First-principles data

* Li6CuVF12 (R-3): r²SCAN largest atomic spin magnetic moment 1.050 μB
* InSbSe3 (R3m, no. 160), +1.5% equibiaxial strain in (0001), other strain components zero: LDA direction-averaged hole mass mh (harmonic mean) 0.326 m₀, energy difference ΔE with respect to the unstrained lattice 4.277 meV atom⁻¹, direction-averaged in-plane stress σip (positive for tension) 1.838 GPa
* PbO, nanosheet, +3% in-plane uniaxial strain perpendicular to the shortest lattice vector: GGA-PBE VBM depth below vacuum 4.51 eV
* TiHfCN (P4/mmm, no. 123): GGA-PBEsol elastic stiffness c13 106.1 GPa, elastic stiffness c33 655.3 GPa, elastic stiffness c44 186.5 GPa, νH 0.195, isotropic aggregate VP 7.459 km s⁻¹, transverse elastic wave velocity in the polycrystal 4.590 km s⁻¹ [measured: TiHfCN (alloy, Fm-3m): Poisson's ratio 0.21 (sound velocity)]